Calculated properties

| Compound | Space group | System | Theory | Result | experiment |
|---|---|---|---|---|---|
| gamma-TiCu | P4/nmm | -2.4% biaxial strain in the (100) plane | EAM (force field) | volume 15 Å³ per atom | unstrained TiCu (P4/nmm): volume 14.22 Å³/atom (diffraction) |
| RbLiGeF6 | P312 | - | hybrid DFT (HSE06) | theoretical band gap 8.7 eV | - |
| monoclinic WNbGe$_{2}$Si$_{2}$ | Cm | - | optB88-vdW | density of states within about 0.2 eV of the Fermi level 0.279 states/eV per atom | - |
| trigonal In$_{2}$Ga$_{2}$As$_{3}$Sb | P3m1 | -1.6% uniaxial deformation along [1$\bar{1}$00] | PET-OMAD-S (machine-learned potential) | volume 27 Å³ per atom | - |